Computed values

GeSi<sub>4</sub> (R3m), uniaxial strain ∥ [0001]: +2% / SevenNet-0 (machine-learned potential) / V/N: 21.2 Å3/atom
CaCH<sub>2</sub>O<sub>3</sub>Cl (C2/m) / r2SCAN meta-GGA / lattice parameter a: 9.808 Å / lattice constant b: 7.330 Å / c-axis lattice parameter: 6.931 Å / density: 2.430 g cm⁻³ / avg. NN distance r<sub>NN</sub>: 1.414 Å / conventional-cell β: 131.0 deg; vs experiment: b = 7.38 Å (single crystal, 297 K, single-crystal X-ray diffraction, on the paper's own axes)
Al<sub>4</sub>SSe<sub>3</sub> (P3m1), +1.5% (0001) biaxial strain / GW (G0W0 from PBE) / theoretical VBM–CBM gap: 2.03 eV
TiPtSe4 (P-3m1), +1% biaxial strain in the (0001) plane / rev-vdW-DF2 / density of states N(E) averaged over approximately E<sub>F</sub> ± 0.2 eV: 0.309 states/eV per atom / strain energy: 1.853 meV/atom / average of the two in-plane principal stresses (tension taken as positive): 1.412 GPa
hexagonal close-packed rhenium / SevenNet-l3i5 (machine-learned potential) / V/N: 15.1 Å3/atom; vs experiment: volume = 14.71 Å³/atom (diffraction)
B2 ScAl (Pm-3m), -2.4% biaxial strain in the (001) plane / DFT-LDA (remark: doubtful: differences from other cells or methods may come from unequal k-meshes, smearings or other settings) / lowest zone-center optical phonon frequency (negative if imaginary): 298.0 cm⁻¹
Ca<sub>3</sub>CdF<sub>8</sub> (Pm-3m) / HSE06@PBE / theoretical smallest valence-to-conduction band gap at the same k-point: 7.212 eV
Al<sub>2</sub>NbTi (R-3m) / PET-OMat-S (machine-learned potential) / elastic constant C<sub>11</sub>: 157.5 GPa / elastic constant C<sub>12</sub>: 101.3 GPa / elastic constant C<sub>13</sub>: 63.09 GPa / elastic constant C<sub>33</sub>: 237.8 GPa / elastic constant C<sub>44</sub>: 24.36 GPa
NbW3 (P2/m) / r2SCAN+rVV10 / density of states N(E) averaged over approximately E<sub>F</sub> ± 0.2 eV: 0.345 states/eV per atom / mean Fermi speed: 8.059 10⁵ m/s
MoN<sub>2</sub>Ta (P6<sub>3</sub>/mmc) / MACE-MPA-0 (machine-learned potential) / bulk modulus K: 423 GPa
C<sub>2</sub>NbV (P-6m2), -1% (0001) biaxial strain / DFT (PBE) / density of states N(E) averaged over approximately E<sub>F</sub> ± 0.2 eV: 0.557 states/eV per atom / mean Fermi speed: 3.778 10⁵ m/s / strain energy: 3.128 meV/atom / average of the two in-plane principal stresses (tension taken as positive): -4.636 GPa
Ni3AgCu2In2 (Pmm2) / DFT (PBE) / V/N: 14.5 Å3/atom
CNNbTa (P-6) / DFT (PBEsol) / V/N: 11.6 Å3/atom
AgBr (F-43m), +1% biaxial strain in the (001) plane / SevenNet-0 (machine-learned potential) / V/N: 31.6 Å3/atom; vs experiment: unstrained AgBr (Fm-3m): volume = 24.04 Å³/atom (diffraction)
AlCl3 (No. 12), +1.5% isotropic strain within the (001) plane / MACE-MPA-0+D3(BJ) (machine-learned potential) / V/N: 23.4 Å3/atom; vs experiment: unstrained AlCl3 (C2/m): volume = 22.09 Å³/atom (diffraction)
cubic Cs3AlF6 (Fm-3m), -1% uniaxial strain along [111] / DFT (PBEsol) / lattice parameter a: 9.216 Å / density: 4.581 g cm⁻³ / avg. NN distance r<sub>NN</sub>: 2.205 Å / min. Cs–1NN distance: 2.782 Å / longest Cs bond length in the first coordination shell: 3.310 Å / avg. transverse strain ε<sub>T</sub>: 0.442 %; vs experiment: unstrained Cs3AlF6 (Fm-3m): a = 9.323 Å (diffraction)